crystal	space group	system	method	remark	result	experiment
PtCu2	I4/mmm	-	PBEsol	-	density of electronic states g(E) within roughly 0.2 eV on either side of the Fermi level 0.369 states/eV per atom; average Fermi velocity 7.881 10⁵ m/s	-
InGaSSe	R3m	+3% strain along [11-20], no Poisson relaxation	HSE06@PBE	-	calculated lowest direct band-gap energy E_dir 1.229 eV	-
SrFeInF7	C2/c	-	PBE+U	-	a-axis length 9.623 Å; lattice parameter b 9.627 Å; unit cell dimension c 7.719 Å; conventional-cell β 128.1 °	-
ordered CdSe0.5Te0.5	P-4m2	under biaxial strain of -2.4% in the (001) plane	PBE+SOC	-	atomic volume 32 Å³ per atom	-
BaCaMg4P4	P2/m	biaxially strained by +3% in the (100) plane, cell otherwise fixed	PBEsol	-	calculated lowest direct band-gap energy E_dir 1.163 eV	-
guanajuatite (Bi2Se3)	-	-	r²SCAN+rVV10	-	calculated lowest direct band-gap energy E_dir 1.302 eV	Bi2Se3 (trigonal layered, R-3m): band gap = 0.2 eV (optical measurement)
ordered NaCl0.8Br0.2	R-3m	under biaxial strain of -2.25% in the (0001) plane	PBEsol	-	strain along the (0001) plane normal 1.984 %	-
RhTa3O8	P2/m	-	PBEsol	-	calculated electronic band gap 0.0 eV	-
2H-Ag	-	-	BLYP	-	density of electronic states g(E) within roughly 0.2 eV on either side of the Fermi level 0.284 states/eV per atom; average Fermi velocity 13.51 10⁵ m/s; G_VRH 20.89 GPa; Hill Young's modulus E_H 57.53 GPa; second-order elastic constant C11 106.2 GPa; second-order elastic constant C12 72.72 GPa	Ag (Fm-3m): shear modulus = 30 GPa (bulk); Ag (fcc, Fm-3m): Young's modulus = 76 GPa
LaYAl2O6	R32	-1% [0001] uniaxial strain	HSE06@PBE	-	calculated lowest direct band-gap energy E_dir 6.733 eV	-
NaCl-type SrTe	-	under biaxial strain of -1.6% in the (001) plane	PBEsol+SOC	doubtful	average electron effective mass 0.32 m_e	-
HgZnSTe	R3m	at 2 GPa	LDA	without LO-TO splitting	highest optical phonon frequency at Γ 343 cm⁻¹	-
TaWMo2	Fm-3m	-	PBE	-	formation enthalpy -0.1 eV atom⁻¹	-
VSeTe	-	two-dimensional crystal	r2SCAN	-	magnetic moment 0.3 μB/atom	-
HfSiC2	P3m1	-	PBEsol	-	formation enthalpy -0.1 eV atom⁻¹	-
ordered Ge0.2Si0.8	C2/m	-	LDA	-	direction-averaged hole mass m_h (harmonic mean) 0.191 m_e	-
Na2SbNbO6	R-3	-	PBEsol	doubtful	direction-averaged hole mass m_h (harmonic mean) 2.548 m_e	-
Hf3VCN3	Amm2	[010], [001] shear strain component = +3%	LDA	-	density of electronic states g(E) within roughly 0.2 eV on either side of the Fermi level 0.430 states/eV per atom; spin polarization near E_F 2.99 %; maximum site-projected spin moment 0.171 μ_B	-
CrNbS4	Cmmm	-	PBEsol	-	density of electronic states g(E) within roughly 0.2 eV on either side of the Fermi level 0.504 states/eV per atom; spin polarization near E_F 23.30 %; maximum site-projected spin moment 2.051 μ_B	-
SrMnPb2	P4/nmm	-	PBEsol	-	crystal density 8.216 g/cc; average nearest-neighbor distance 3.017 Å; a-axis length 4.516 Å; unit cell dimension c 11.04 Å; average distance from the Pb site to its first coordination shell 3.192 Å	-
PdAu2Sn	P3m1	under 8 GPa	PBE	-	calculated electronic band gap 0.0 eV	-
α-KHF2	I4/mcm	+1.5% uniaxial strain along [110]	PBEsol	-	average lateral strain -0.323 %	-
CoNiAl2	P2/m	under biaxial strain of +1.5% in the (010) plane	r2SCAN	-	density of electronic states g(E) within roughly 0.2 eV on either side of the Fermi level 0.500 states/eV per atom; average Fermi velocity 4.495 10⁵ m/s; spin polarization near E_F -35.53 %; maximum site-projected spin moment 1.143 μ_B	-
NiSiC	F-43m	-	PBEsol	-	formation enthalpy 0.8 eV atom⁻¹	-
LaTaO4	P2/c	+0.5% uniaxial strain along [001]	WC	-	average electron effective mass 1.58 m_e	-
NbW3Se8	Pmm2	under biaxial strain of -1% in the (010) plane	PBE+D3(BJ)	-	atomic volume 20 Å³ per atom	-
Sn3Sb2	Pn-3m	-	PBEsol	-	atomic volume 35 Å³ per atom	-
antiperovskite Mn3PdN	Pm-3m	spins ferromagnetic	PBEsol	-	atomic volume 12 Å³ per atom	Mn3PdN (Pm-3m): volume = 12.60 Å³/atom (diffraction)
MnTe	P63/mmc	at 4 GPa	LDA	-	magnetic moment 0.7 μB/atom	-
ordered Mg0.5Zn0.5O	R-3m	biaxially strained by -4.5% in the (0001) plane, cell otherwise fixed	r2SCAN	-	calculated lowest direct band-gap energy E_dir 4.296 eV	Mg0.5Zn0.5O (alloy, P63mc): band gap = 4.5 eV (film)
CsGeI2Br	Pmmm	under 1 GPa	PBE	-	longest center-to-vertex distance in the I coordination polyhedron 3.031 Å; volume strain ε_V -5.190 %	-
Ba2SnTiO6	Fm-3m	under biaxial strain of -2% in the (001) plane	PET-OMAD-S (machine-learned potential)	-	atomic volume 13 Å³ per atom	-